DFT results

Crystal  Symmetry  Case  Functional  Result  experimental value
Na3CaOF3  Pm-3m, #221  -  HSE06 hybrid DFT  calculated direct band gap 3.72 eV  -
CaLa5Si12ON21  P1  -  HSE06 hybrid DFT  calculated direct band gap 4.45 eV; theoretical density 4.60 g/cc; signed distance to the hull of all other phases (positive above) 14 meV per atom  -
Zn2As2O7  P21/c, #14  -  HSE06 hybrid DFT  calculated direct band gap 4.49 eV; calculated band gap with SOC 4.22 eV  -
NaAlGeO4  I-4, #82  -  HSE06 hybrid DFT  calculated direct band gap 6.08 eV; theoretical density 3.12 g/cc; signed distance to the hull of all other phases (positive above) 19 meV per atom  -
Ba2Ac3O2N3  I4/mmm, #139  spin polarization neglected  r²SCAN+rVV10  calculated direct band gap 0.20 eV  -
SnSe  Pnma, #62  -  HSE06 hybrid DFT  calculated direct band gap 1.27 eV; calculated band gap with SOC 0.97 eV  SnSe (orthorhombic distorted rock salt): band gap 0.9 eV (300 K, indirect); SnSe (orthorhombic layered Pmcn, Pnma): smallest direct gap 1.05 eV (300 K, polarised white-light reflection/transmission)
BaGa2Se4  I422  -  HSE06 hybrid DFT  calculated direct band gap 3.11 eV  -
Co2Ge3SbO12  Cmm2  -  r²SCAN+U  calculated direct band gap 0.49 eV  -
Cs2Li2SeS  C2/m, #12  -  HSE06 hybrid DFT  calculated direct band gap 3.37 eV; theoretical density 3.52 g/cc  -
Na2Ti4O9  P-3c1, #165  -  HSE06 hybrid DFT  calculated direct band gap 3.90 eV  -
InGa2P3  Cc, #9  -  HSE06 hybrid DFT  calculated direct band gap 2.19 eV; calculated band gap with SOC 2.16 eV  -
Ba3Fe2TiO9  P63mc, #186  -  HSE06 hybrid DFT  calculated direct band gap 2.24 eV; theoretical density 6.13 g/cc; signed distance to the hull of all other phases (positive above) 32 meV per atom  -